DFT results

compound  symmetry  system  functional  remark  result  lab value
BiCl6Rb  R-3m, no. 166  -  evGW@r²SCAN  -  calculated direct gap Eg,dir 4.017 eV  -
BeZn3TeS3  Imm2  Cm order with 42% unlike pairs  DFT-r2SCAN  -  E_form -0.83 eV/atom  -
IrNbV4  F-43m, no. 216  -  r²SCAN+rVV10  -  calculated band-gap energy 0.00 eV  -
C18H15BrF3NO  P1, no. 1  -  DFT (LDA)  doubtful: it includes the strain energy of another functional's geometry  E_form -0.30 eV/atom  -
C2H7ClN4O5  P21/c  at 6 GPa  rVV10  without LO-TO splitting  highest Γ-point phonon frequency 3545 cm-1  -
AsBeNa  P63/mmc, no. 194  -1% (10-10) biaxial strain  DFT-r2SCAN  -  static dielectric constant κ 10.7  -
AgCsO  I4/mmm, no. 139  -  DFT-PBEsol  -  VRH shear modulus G 8.98 GPa; E_VRH 24.01 GPa; elastic stiffness coefficient c11 40.62 GPa; elastic stiffness coefficient c12 17.15 GPa; elastic stiffness coefficient c13 14.74 GPa  -
AlInSe6Zn3  R3, no. 146  -  DFT-PBEsol  -  lowest zone-centre optic mode frequency (negative when imaginary) 48.89 cm-1; photon energy at which the absorption coefficient reaches 10 μm⁻¹ 2.755 eV; reflectivity at 589 nm 26.63 %; real part of the complex refractive index at 589 nm 3.120; absorption index k at 589 nm 0.184; real part of the complex refractive index at 193 nm 1.982  -
F2O6P2Si  P-3, no. 147  +0.75% (0001) biaxial strain  HSE06+D3  -  calculated direct gap Eg,dir 8.702 eV; E(ε) − E(0) 0.365 meV atom⁻¹; mean in-plane stress σ∥ (positive = tensile) 1.001 GPa  -
alpha-CO  P213  -3.6% uniaxial strain along [001]  DD-RSH-CAM  doubtful: the cells may differ in a second way, such as a distortion that only some of them made, so their differences needn't come from the stated change  calculated band-gap energy 12.82 eV  -
C2H3AgClN  P21/m  at 4.5 GPa  HSE06+BSE  -  binding energy of the first direct exciton 0.941 eV; energy of the first bright exciton 3.303 eV; refractive index at 589 nm including excitonic effects 2.112  -
Mg2HgMnTe4  P3m1  -  WC  not the ground state  effective mass of electrons 0.07 mₑ  -
Cl  Cmce, no. 64  under 3 GPa pressure  HSE06+D3  -  calculated direct gap Eg,dir 4.258 eV; harmonic average of the effective mass of holes over crystal directions 1.263 mₑ  -
Co2Mg2Pb  P4/mbm, no. 127  -  DFT-PBEsol  -  magnetization M 0.21 Bohr magnetons per atom  -
RhSn2  Cmce, no. 64  uniaxial strain ε = +2% along [100]  HSE12  -  mean atomic volume 20.3 Å3/atom  unstrained RhSn2 (I4/mcm): volume 19.25 Å³/atom (diffraction)
BiS2Sb3Se2Te2  Cm, no. 8  -  HSE06+D3(BJ)  doubtful: the gap is so narrow that the bands may be crossed or inverted  calculated band-gap energy 0.14 eV  -